LiGaSi₂O₆ clinopyroxene [C2/c, no. 15], bismuth on the silicon site (BiSi), 1 in 8 by DFT-HSE06 → theoretical largest energy gap near the Fermi level 2.948 eV, theoretical E_LUMO − E_HOMO 1.535 eV, total magnetic moment per cell 1 μ_B, largest local magnetic moment (spin contribution) 0.266 μ_B
ordered CsZn₀.₂₅Cd₀.₇₅As [I-42m, no. 121] by DFT-HSE06 → average volume per atom 31.6 A^3/atom
Ta₇Mo [P-1, no. 2] by DFT-HSE06 → DOS near EF (about ±0.4 eV) 0.981 states/eV per atom
Pd8InSn2 [Immm] by PET-OMat-S (machine-learned potential) → ΔHf -0.48 eV per atom
Ti₂TaAg₃Al₆ [I4mm, no. 107], neutral antisite titanium on the tantalum sublattice (TiTa), 48-atom cell by DFT-HSE06 → DOS near EF (about ±0.4 eV) 0.449 states/eV per atom
ordered RbNaCuSb₀.₅P₀.₅ [Pm, no. 6] by DFT-PBEsol (remark: doubtful: the gap is so narrow that the bands may be inverted) → directional harmonic mean hole mass ⟨1/mh*⟩⁻¹ 0.496 m0
NaAgAlBS₄ [C2, no. 5] by DSH → median of the optical transition energies 8.109 eV
Ba₃Rh(1 1 0) surface [Cmcm, no. 63], 12.2 Å film by DFT-HSE06 → theoretical E_gap 0.00 eV
NbRh₅ [Cmmm, no. 65] by HISS → theoretical E_gap 0.00 eV
Nb₄Co₅NiAl₂ [Amm2, no. 38] by DFT-PBEsol (remark: doubtful: the cell and its end members may not have kept one structure) → ΔE_mix vs. P63/mmc Nb₂Co₃Al and P63/mmc Nb₂Ni₃Al -2.903 meV atom⁻¹
CuSn₄(1 0 1) surface [P4/nbm, no. 125], 6.4 Å film by DFT (LDA) → E_vac − EF 4.25 eV
SrRhZnIn(11-20) surface [R3m, no. 160], 6.6 Å film by optPBE-vdW → E_vac − EF 3.59 eV
HfZr₄Ag [P4/mmm, no. 123], neutral carbon interstitial defect (Cᵢ), 24-atom cell by optB88-vdW → DOS near EF (about ±0.4 eV) 1.005 states/eV per atom
ordered BaMg₂Sn₁.₅Ge₀.₅ [C222, no. 21] by DFT-r2SCAN → DOS near EF (about ±0.4 eV) 0.272 states/eV per atom
Ba₂CuSi₂O₇ [P-42₁m, no. 113], antimony on the silicon site (SbSi), 1 in 8 by DFT-PBEsol → energy of substitution 5.58 eV
RaCa₂As₂(11-20) surface [P-3m1, no. 164], 4.9 Å film by HISS → conduction band minimum below the vacuum level 2.13 eV
Sr₄IrPd(0 0 1) surface [C2/c, no. 15], 6.4 Å film by MS-B86bl (remark: doubtful: it includes the strain energy of another functional's geometry) → surface formation energy 0.25 J m-2
RuNi₅ [Pmmn, no. 59] by DFT-r2SCAN → average volume per atom 11.2 A^3/atom
Pd₃NiSi₄ [Pm, no. 6], germanium on the silicon site (GeSi) (site 2 of 4), 1 in 16 by DFT-r2SCAN → energy of substitution 0.28 eV
AuAgIn(1 1 0) surface [I4mm, no. 107], 15.2 Å film by optB86b-vdW (remark: doubtful) → E_vac − EF 4.63 eV
Rb₂VCl₅Br [I4mm, no. 107], tantalum on the vanadium site (Ta_V), 1 in 4 by AM05 (remark: doubtful: it includes the strain energy of another functional's geometry) → energy of substitution -1.55 eV
delafossite ScCuO₂ [R-3m, no. 166], hafnium on the copper site (HfCu), 1 in 7 by MS-PBEl → theoretical largest energy gap near the Fermi level 0.867 eV, theoretical E_LUMO − E_HOMO 0.000 eV [observed: undoped ScCuO2 (3-layer polytype, R-3m): optical gap 3.88 eV (powder, UV-vis absorption spectra)]
SnPt₃S₈ [P2/m, no. 10] by rVV10 → theoretical min. direct gap 1.033 eV
Pt₄Si(1 0 0) surface [P4/nmm, no. 129], 7.9 Å film by DFT (LDA) → theoretical E_gap 0.00 eV
MgHgSe2 [Cm], (010) surface, 6.4 Å film by DFT-HSE06 → ionisation energy 6.25 eV
HfZr₄CN₄ [Imm2, no. 44] by DFT-PBEsol → lowest zone-centre optic mode frequency (negative when imaginary) 115.2 cm-1
CaIrO3 [R-3], (0001) surface, 14.5 Å film by DFT-HSE06 → E_vac − EF 5.17 eV
Cu₃AsTe₄ [I-42m, no. 121], bismuth on the arsenic site (BiAs), 1 in 4 by DFT-r2SCAN → DOS near EF (about ±0.4 eV) 0.426 states/eV per atom
SrMoO₄ [Cmcm, no. 63] by DFT-PBEsol → ΔHf -2.55 eV per atom [observed: SrMoO4 (tetragonal, I41/a): formation enthalpy -1559 kJ/mol, or -2.693 eV/atom]
Tl₄Br₃At [Cmmm, no. 65], cadmium on the thallium site (CdTl) (next to 2 At and 4 Br), 1 in 16 by DFT (LDA) (remark: doubtful: the moment doesn't fit the electron count, so bands are partly filled on this k-mesh) → total magnetic moment per cell 0.772 μ_B, largest local magnetic moment (spin contribution) 0.455 μ_B
BaAu₂GaAl(1 0 0) surface [P4/nmm, no. 129], 6.9 Å film by DFT-HSE06 (remark: doubtful) → DOS near EF (about ±0.2 eV) 0.483 states/eV per atom
ordered AlP₀.₂₅As₀.₂₅Sb₀.₅ [P3m1, no. 156] by PBEsol0 → theoretical largest energy gap near the Fermi level 1.664 eV, theoretical E_LUMO − E_HOMO 1.664 eV